compound & functional & computed widest DOS gap near the Fermi level E$_{F}$ [eV] & computed occupied-unoccupied gap [eV] & experiment \\
\hline
hexagonal GaP & revPBE0 & 2.942 & 2.942 & GaP (wurtzite, P63mc): band gap = 2.13 eV (nanostructure, 4 K) \\